Simulation summary

Within r²SCAN, WPtNi2Al4 (space group R3m) (+1.5% uniaxial strain along [11-20]) is found to have an atomic volume of 13.4 Å^3/atom. ordered Sn2NTe0.5Se0.5 (space group P-6m2) was studied in r²SCAN, where its atomic volume equals 20.8 Å^3/atom. ordered In0.125Ga0.875Se0.875S0.125 (space group P3m1) (at 3 GPa) was studied in PET-OMat-S+D3(BJ) (machine-learned potential), where its atomic volume equals 22.9 Å^3/atom. V8Ir (space group I4/mmm) was studied in r²SCAN, where its atomic volume equals 13.3 Å^3/atom. Experimentally, Cd (P63/mmc) at ambient pressure has a volume of 21.59 Å³/atom (diffraction). hcp Cd (space group P63/mmc) (at 4.5 GPa) was studied in r²SCAN (remark: doubtful: the k-mesh, or the interpolation on it, may be too coarse), where its atomic volume equals 20.1 Å^3/atom. Within r²SCAN, HMnOI (space group Pmc2_1) ((010) biaxial strain, ε = -2%) is found to have an atomic volume of 16.5 Å^3/atom. Pb3ZrTiSnO9 (space group Cm) ((010) biaxial strain, ε = -0.5%) was studied in r²SCAN, where its atomic volume equals 13.6 Å^3/atom. Within GGA-PBEsol, PbRuO3 (space group Pnma) is found to have an atomic volume of 12.1 Å^3/atom. Within LDA, Ru3Ga (space group Pm-3m) is found to have an atomic volume of 13.3 Å^3/atom. Within r2SCAN+rVV10, zirconium ditelluride (ZrTe2) (space group P6_3mc) is found to have an atomic volume of 31.8 Å^3/atom. Measurements on BP (F-43m) find a volume of 11.68 Å³/atom (diffraction). boron phosphide (BP) (space group P4_2/mnm) was studied in GGA-PBEsol, where its atomic volume equals 12.2 Å^3/atom. Within EAM (force field), Co4Fe (space group R-3m) is found to have an atomic volume of 11.2 Å^3/atom.